Simulation summary

Calculations on a GaPtCa(0 1 0) slab in Pnma (6.6 Å film) with r²SCAN+rVV10+SOC yield a work function of 3.41 eV. Calculations on a FeSi-type SnRh(0 0 1) slab (10.3 Å film) with PBEsol yield a work function of 4.49 eV. Calculations on the (001) surface of rock-salt VC in Fm-3m (16.5 Å film) with PBEsol yield a work function of 4.33 eV. In the lab, VC (Fm-3m) shows a work function of 3.85 eV (298 K). Calculations on a FeB-type TiSi(0 0 1) slab (5.0 Å film) with PBEsol yield a work function of 4.36 eV. Calculations on a Cu2AgPt(1 1 0) slab in Pmm2 (6.6 Å film) with WC (remark: doubtful) yield a work function of 4.93 eV. With PBE, we obtain for a (111)-cut slab of TiH2 (about 10 Å thick, with Br for the outermost H) a work function of 3.35 eV. With PBEsol, we obtain for an atomically thin sheet of TaS2 a work function of 5.16 eV. With PBE, we obtain for an ordered Ta0.5Nb0.5(0 1 0) slab in Cmmm (13.9 Å film) a work function of 4.62 eV. Calculations on the (010) surface of HfZr2TiO8 in Cmmm (3.4 Å film) with PBE yield a work function of 5.61 eV. Calculations on the (11-20) surface of CoPd in R-3m (7.9 Å film) with PBEsol yield a work function of 4.66 eV. With r²SCAN, we obtain for a HfSiTe(1 0 0) slab in P4/nmm (9.1 Å film) a work function of 4.27 eV. Calculations on a sheet of MoTe2 in P21/m (2 layers) with r²SCAN yield a work function of 4.56 eV. Measurements on MoTe2 (1T' (monoclinic), P21/m) find a work function of 4.5 eV (film, UPS). With LDA, we obtain for an AuCu3-type In3Y(1 1 1) slab (8.1 Å film) a work function of 3.90 eV. With PBE, we obtain for a (001)-cut slab of NiMo (about 11 Å thick ({001} on the underlying tetragonal axes), with Mn for the outermost Mo) a work function of 3.90 eV. With LDA, we obtain for a rocksalt InN(0 0 1) slab (7.1 Å film) a work function of 4.69 eV. With PBE, we obtain for a FeNi(11-20) slab in P-6m2 (7.4 Å film) a work function of 4.26 eV. Calculations on a (110)-cut slab of ScS (about 9 Å thick, with In for the outermost Sc) with PBEsol yield a work function of 3.73 eV. Calculations on an AgAuPt2(0 1 0) slab in C2/m (7.0 Å film) with LDA yield a work function of 5.06 eV. Calculations on a delta′-Ti2N(1 0 1) slab (11.2 Å film) with PBE yield a work function of 2.83 eV. Calculations on the (100) surface of Hg3In in Pmmn (5.7 Å film) with PBEsol yield a work function of 4.06 eV. With PBE, we obtain for a (110)-cut slab of HfSi2 (about 11 Å thick, with Zr for the outermost Hf) a work function of 3.09 eV. With PBEsol, we obtain for a L11 PtCo(11-20) slab in R-3m (8.0 Å film) a work function of 4.96 eV. Calculations on a face-centered cubic Pt(1 1 0) slab (4.2 Å film) with PBE yield a work function of 5.33 eV. In experiments on it, the work function is 5.4 eV ((110) face). With LDA, we obtain for an atomically thin sheet of W3NbS4Se4 a work function of 5.74 eV.